First-principles data

HSE06 gives monoclinic platinum silicide (#12) a density of states within about 0.2 eV of the Fermi level of 0.244 states/eV per atom and a mean Fermi velocity of 12.58 10⁵ m/s. OFR2 gives NiAuPb2 (P-3m1) a density of states within about 0.2 eV of the Fermi level of 0.567 states/eV per atom and a mean Fermi velocity of 6.756 10⁵ m/s. rSCAN predicts that orthorhombic WTi (#65) has a density of states within about 0.2 eV of the Fermi level of 1.332 states/eV per atom and a mean Fermi velocity of 4.192 10⁵ m/s. r2SCAN predicts that orthorhombic WGeSi (#65) has a density of states within about 0.2 eV of the Fermi level of 0.121 states/eV per atom, a Drude plasma energy (mean over directions) of 2.665 eV and a resistivity times mean free path, ρλ (mean over directions) of 50.51 10⁻¹⁶ Ω m². WC predicts that tetragonal SnCdSe₂ (#123) (in the unit cell of CdHgSe₂) has a density of states within about 0.2 eV of the Fermi level of 0.189 states/eV per atom and a mean Fermi velocity of 7.704 10⁵ m/s. mBEEF gives orthorhombic TiNb₃C₂N₂ (#25) a density of states within about 0.2 eV of the Fermi level of 0.354 states/eV per atom. PBEsol gives anti-NiAs-type rhodium monoboride a density of states within about 0.2 eV of the Fermi level of 0.128 states/eV per atom, a shear modulus (Hill average) of 116.7 GPa, a Young's modulus (Hill average) of 310.3 GPa, an elastic constant C11 of 471.6 GPa, an elastic constant C12 of 218.5 GPa and an elastic constant C13 of 261.7 GPa. LDA gives CuAl2-type NiTa₂ (#140) (in the unit cell of Ta₂Si) a density of states within about 0.2 eV of the Fermi level of 1.109 states/eV per atom. r2SCAN+rVV10 gives MgYFe4 (F-43m) a density of states within about 0.2 eV of the Fermi level of 0.721 states/eV per atom, a spin polarisation near the Fermi level of -60.27 % and a largest spin moment on one atom of 2.675 μB. HISS+SOC predicts that Au (R-3m) has a density of states within about 0.2 eV of the Fermi level of 0.247 states/eV per atom and a mean Fermi velocity of 15.20 10⁵ m/s. r2SCAN gives hexagonal SnRh (#194) a density of states within about 0.2 eV of the Fermi level of 0.350 states/eV per atom. BLYP gives orthorhombic InAuPt (#74) a density of states within about 0.2 eV of the Fermi level of 0.141 states/eV per atom. WC gives tetragonal ordered Ba₀.₇₅Ca₀.₂₅ (#123) (remark: doubtful: the average over energy may be far from the value at the Fermi level itself, and can even change the other way) a density of states within about 0.2 eV of the Fermi level of 1.142 states/eV per atom. optB86b-vdW predicts that rock-salt tantalum carbide (under biaxial strain of +0.8% in the (110) plane) has a density of states within about 0.2 eV of the Fermi level of 0.321 states/eV per atom, a mean Fermi velocity of 9.323 10⁵ m/s, a Drude plasma energy (mean over directions) of 8.115 eV and a resistivity times mean free path, ρλ (mean over directions) of 7.100 10⁻¹⁶ Ω m². As measured, unstrained TaC (Fm-3m) has a plasma energy of 7.9 eV (fit to optical phase data). HISS gives tetragonal Au₃Zr (#139) a density of states within about 0.2 eV of the Fermi level of 0.435 states/eV per atom and a mean Fermi velocity of 6.698 10⁵ m/s. WC predicts that TaTi3Si4 (Pm) has a density of states within about 0.2 eV of the Fermi level of 0.496 states/eV per atom. SOGGA gives hexagonal PdTiGe (#189) a density of states within about 0.2 eV of the Fermi level of 0.542 states/eV per atom. LDA gives tetragonal SnNbTiHf (#99) a density of states within about 0.2 eV of the Fermi level of 0.725 states/eV per atom and a mean Fermi velocity of 3.653 10⁵ m/s. LDA predicts that rhombohedral Mo₂TaTiO₆ (#146) has a density of states within about 0.2 eV of the Fermi level of 0.721 states/eV per atom. HSE06 predicts that BAl3N3Sb (P3m1) has a density of states within about 0.2 eV of the Fermi level of 0.141 states/eV per atom. HSE12s+SOC predicts that Hf3C2P (P-3m1) has a density of states within about 0.2 eV of the Fermi level of 0.154 states/eV per atom. N12 predicts that hcp Ru (P63/mmc) (+3% uniaxial strain along [0001], other dimensions held) has a density of states within about 0.2 eV of the Fermi level of 0.888 states/eV per atom, a mean Fermi velocity of 6.076 10⁵ m/s and a uniaxial stress, positive in tension of 17.98 GPa. MS0 gives tetragonal AuPdTi (#107) (-1.5% biaxial strain in (110), no Poisson relaxation) a density of states within about 0.2 eV of the Fermi level of 0.392 states/eV per atom, a mean Fermi velocity of 4.486 10⁵ m/s, an energy relative to the unstrained cell of 11.24 meV/atom and a mean in-plane stress, positive in tension of -7.835 GPa. vdW-DF-cx predicts that orthorhombic Ni₂LaCaSi₄ (#38) (under 4 GPa pressure) has a density of states within about 0.2 eV of the Fermi level of 0.416 states/eV per atom. PBEsol gives trigonal Th₂NSbO (#156) a density of states within about 0.2 eV of the Fermi level of 0.139 states/eV per atom, a shear modulus (Hill average) of 60.82 GPa, a Young's modulus (Hill average) of 156.6 GPa, an elastic constant C11 of 187.7 GPa, an elastic constant C12 of 88.80 GPa and an elastic constant C13 of 86.81 GPa. PBEsol predicts that L12 Fe3Pt (Pm-3m) has a density of states within about 0.2 eV of the Fermi level of 1.181 states/eV per atom, a mean Fermi velocity of 3.118 10⁵ m/s, a spin polarisation near the Fermi level of -33.55 % and a largest spin moment on one atom of 2.617 μB. In experiments on it, the ordered moment is 2.7 μB (for Fe). rev-vdW-DF2 gives rhombohedral MoCr₃Nb₂ (#166) (under biaxial strain of -0.5% in the (0001) plane) a density of states within about 0.2 eV of the Fermi level of 1.234 states/eV per atom. r2SCAN predicts that tetragonal Ga₃AuLa (#107) has a density of states within about 0.2 eV of the Fermi level of 0.265 states/eV per atom, a Drude plasma energy (mean over directions) of 4.248 eV, a Drude plasma energy (in the basal plane) of 4.352 eV, a Drude plasma energy (along c) of 4.031 eV, a resistivity times mean free path, ρλ (mean over directions) of 21.42 10⁻¹⁶ Ω m² and a resistivity times mean free path, ρλ (in the basal plane) of 20.37 10⁻¹⁶ Ω m². PBEsol+SOC gives orthorhombic GaMoO₄ (#65) a density of states within about 0.2 eV of the Fermi level of 0.243 states/eV per atom. rVV10 gives TiSeTe (P3m1) a density of states within about 0.2 eV of the Fermi level of 0.451 states/eV per atom and a mean Fermi velocity of 3.088 10⁵ m/s. LDA gives tetragonal NiMoW₂ (#123) a density of states within about 0.2 eV of the Fermi level of 0.790 states/eV per atom and a mean Fermi velocity of 5.432 10⁵ m/s. HSE06 predicts that monoclinic PtCoSe₄ (#10) (uniaxial ε_[010] = +3%, ε⊥ = 0) has a density of states within about 0.2 eV of the Fermi level of 0.233 states/eV per atom.